## Ti2TaCu3 (P3m1)
r2SCAN+SOC results
density of states within about 0.2 eV of the Fermi level: 0.947 states/eV per atom

## Ta₂Hf (Fd3̄m, No. 227), constrained to the HfV₂ lattice
LDA+SOC results
density of states within about 0.2 eV of the Fermi level: 1.210 states/eV per atom

## GeSnO₄ (P4̄2₁m, No. 113)
PBEsol results
lowest optical phonon at the zone centre (negative if imaginary): 118.8 cm⁻¹

## KNaZn2F6 (Fm-3m), +3% uniaxial strain along [001]
PBE results
energy relative to the unstrained cell: 3.005 meV/atom
uniaxial stress, positive in tension: 2.535 GPa

## L10 VIr (P4/mmm), +0.75% biaxial strain in the (001) plane
PBEsol results
volume: 13.6 Å³/atom
measured: unstrained VIr (P4/mmm): volume 14.00 Å³/atom (diffraction)

## SiC (P3m1), +1.5% biaxial strain in the (0001) plane, other dimensions held
PBEsol results
energy relative to the unstrained cell: 8.232 meV/atom
mean in-plane stress, positive in tension: 8.557 GPa

## SnSiO₄ (Cmmm, No. 65), -2% (001) biaxial strain
PBEsol results
volume: 9.7 Å³/atom

## Pb2SeTe (P3m1)
PBE results
density: 6.276 g/cm³
mean distance to the nearest neighbour: 3.027 Å
lattice constant a: 5.375 Å
lattice constant c: 6.568 Å
mean distance from the Pb site to its 4 nearest neighbours: 3.098 Å